Task: estimate the rev-vdW-DF2 result for a (11-20)-oriented surface of BGa3InP5 (R3m) (3.8 Å thick) (remark: doubtful: it includes the strain energy of another functional's geometry).
Answer: surface energy 0.55 J/m2

Task: estimate the PBEsol+U result for P substituting for Ti in anatase TiO2 (I41/amd) (1 in 10).
Answer: calculated widest gap near the Fermi level 2.547 eV and calculated gap between filled and empty levels 0.000 eV
As measured, undoped TiO2 (anatase, I41/amd) has a band gap of 3.2 eV.

Q: What does HSEsol give for vanadium incorporated on the tin sublattice in Ir-Sn compound IrSn (P-3m1) (1 out of 18)?
A: The density of states within about 0.4 eV of the Fermi level is 0.292 states/eV per atom.

Q: What does DFT-HSE06 give for a neutral vacancy on the tantalum sublattice (V_Ta) in Zr-Ta compound ZrTa2 (Fd-3m) (supercell size: 24 atoms)?
A: The density of states within about 0.4 eV of the Fermi level is 1.138 states/eV per atom.

Task: estimate the vdW-DF2 result for ordered Al1.5Ga0.5S3 (Cm).
Answer: mean electron effective mass 0.39 m_e

Q: What does MACE-MPA-0 (machine-learned potential) give for boron incorporated on the carbon sublattice (B_C) in scandium carbide (Sc5C) (R-3m) (1 out of 4)?
A: The substitution energy is 1.47 eV.

Task: estimate the DFT-r2SCAN result for Au4GeP10 (R3m).
Answer: density of states within about 0.4 eV of the Fermi level 0.122 states/eV per atom

Q: What does DFT-r2SCAN give for Cu2CdGeS4 (I-42m)?
A: The density is 4.620 g/cm³, the mean distance to the nearest neighbour is 2.300 Å, the lattice constant a is 5.499 Å, the lattice constant c is 10.47 Å and the mean distance from S to its 4 nearest neighbours is 2.350 Å.
In the lab, Cu2CdGeS4 (orthorhombic, Pmn21) shows a density of 4.6 g/cm³ (from X-ray cell).

Task: estimate the DFT-r2SCAN result for sulfur incorporated on the nitrogen sublattice (S_N) in C3Lu2N6 (R32) (1 out of 24).
Answer: net spin moment of the cell 1 μB and largest spin moment on one atom 0.168 μB

Q: What does DFT-PBEsol give for a neutral rhodium-on-copper antisite defect (Rh_Cu) in CuGa2MnRh2Ti2 (P-4m2) (supercell size: 32 atoms)?
A: The density of states within about 0.4 eV of the Fermi level is 0.416 states/eV per atom.

Task: estimate the DFT-HSE06 result for a neutral hydrogen interstitial defect (H_i) in palladium platinum antimonide (PdPtSb2) (P-3m1) (relative to the pure elements, supercell of 36 atoms) (remark: doubtful: it includes the strain energy of another functional's geometry).
Answer: formation energy 1.12 eV

Task: estimate the rVV10 result for an atomically thin sheet of BrCoSe (C2/m) (4 monolayers).
Answer: cleavage energy 0.41 J/m2